DFT results

Compound	Space group	Case	Method	Remark	Result	observed
USeS	Pnma	-	DFT-PBE	-	magnetic moment per atom 0.7 μB/atom	saturation moment per atom 0.5 μB (magnetisation)
Be6Fe6Sc	Immm, #71	-	DFT-r2SCAN	-	D_calc 5.03 g/cm3; energy above the convex hull of competing phases 280 meV per atom; crystal binding energy relative to isolated atoms 4.14 eV/atom; density of states at the Fermi energy 0.62 per eV per atom	-
Ir2CeB2	Fddd, #70	-	DFT-r2SCAN	-	D_calc 12.05 g/cm3; energy above the convex hull of competing phases -35 meV per atom; crystal binding energy relative to isolated atoms 6.95 eV/atom; density of states at the Fermi energy 0.53 per eV per atom	-
FeRb3O4	P-42c, #112	-	DFT-PBE	-	largest local moment 1.94 μB; saturation magnetic polarisation Js 0.00 T; energy gain of the FM state over the most stable alternative spin configuration -4 meV per magnetic atom	-
Fe2LiCl6	Fdd2, #43	-	r²SCAN+rVV10	-	atomic volume 21 Å3/atom	-
V2Be2Li3F13	P312, #149	-	DFT-r2SCAN	-	atomic volume 12 Å3/atom	-
AlFr3Cl6	R-3c, #167	-	r²SCAN+rVV10	-	magnetic moment per atom 0.0 μB/atom	-
MnMo2O4	Fd-3m	-	r²SCAN+U+rVV10	-	enthalpy of formation -2.0 eV/atom	-
NiSbO4	P2/c, #13	-	r²SCAN+U	-	atomic volume 10 Å3/atom	-
TiFr2Si3O9	P63/m, #176	-	r²SCANh	-	magnetic moment per atom 0.0 μB/atom	-
LaMgAl	Imma	(011) surface	DFT-r2SCAN	-	specific surface energy 1.1 J m-2	-
Ni2La2O5	Cmmm, #65	-	r²SCAN+U	-	largest local moment 1.52 μB; saturation magnetic polarisation Js 0.00 T; energy gain of the FM state over the most stable alternative spin configuration -169 meV per magnetic atom	-
Sb4Se3SI4	Pm, #6	-	DFT-HSE06	-	computed band-gap energy 1.9 eV	-
bismuth sesquioxide	C2/c, #15	-	r²SCAN+rVV10	-	magnetic moment per atom 0.0 μB/atom	-
V2PdBr4Cl2	C2/m, #12	-	r²SCAN+U+rVV10	-	magnetic moment per atom 0.0 μB/atom	-
Ho2CdS4	Fd-3m	-	r²SCAN+rVV10	-	enthalpy of formation -2.0 eV/atom	-
ramsdellite-type titanium(IV) oxide	-	-	r²SCAN+rVV10	-	atomic volume 11 Å3/atom	volume 11.43 Å³/atom (diffraction)
Rb2KBiBr6	I4/m	-	r²SCAN+rVV10	-	enthalpy of formation -1.5 eV/atom	-
Rb2LiAgCl6	I4/mmm	-	r²SCAN+rVV10	-	enthalpy of formation -1.5 eV/atom	-
V3SnN3	R-3c, #167	-	DFT-r2SCAN	-	D_calc 6.53 g/cm3; crystal binding energy relative to isolated atoms 5.13 eV/atom; density of states at the Fermi energy 0.476 per eV per atom	-
ZnNi3B2	P6222, #180	-	DFT-r2SCAN	-	atomic volume 10 Å3/atom	ZnNi3B2 (C2/m): volume 9.49 Å³/atom (293 K, diffraction)
NiC4N3	C2/m, #12	no spin	r²SCAN+rVV10	-	D_calc 2.46 g/cm3; crystal binding energy relative to isolated atoms 5.79 eV/atom	-
thallium(III) oxychloride	Pmmn, #59	-	HSE06+D3	-	enthalpy of formation -0.7 eV/atom	-
Ni4ScB2	C2/c, #15	-	DFT-r2SCAN	-	enthalpy of formation -0.2 eV/atom	-
V2KF5	Imm2, #44	-	r²SCAN+U	-	largest local moment 2.21 μB; saturation magnetic polarisation Js 0.00 T; energy gain of the FM state over the most stable alternative spin configuration -16 meV per magnetic atom	-
europous sulfate	P-3m1, #164	-	DFT-r2SCAN	-	D_calc 4.58 g/cm3; energy above the convex hull of competing phases 137 meV per atom; crystal binding energy relative to isolated atoms 4.97 eV/atom	EuSO4 (BaSO4 type, Pnma): density 5.38 g/cm³ (X-ray diffraction)
strontium triarsenide	C2/m, #12	-	DFT-PBE	-	magnetic moment per atom 0.0 μB/atom	-
SnHgCs2	C2, #5	-	DFT-r2SCAN	-	atomic volume 49 Å3/atom	-
Mo2Al3Li5O10	Pc, #7	-	r²SCAN+U	the magnetic order is undecided	magnetic moment per atom 0.0 μB/atom	-
chromic arsenate	I41md, #109	-	DFT-HSE06	-	electronic band gap at the HSE06 level 2.10 eV	-
BiMnThN	P4/nmm, #129	-	r²SCAN+rVV10	-	D_calc 9.70 g/cm3; crystal binding energy relative to isolated atoms 5.43 eV/atom	-
Ba2PBr	R-3m, #166	-	r²SCAN+rVV10	-	D_calc 4.34 g/cm3; crystal binding energy relative to isolated atoms 4.22 eV/atom	density 4.33 g/cm³ (anti-α-NaFeO2 type)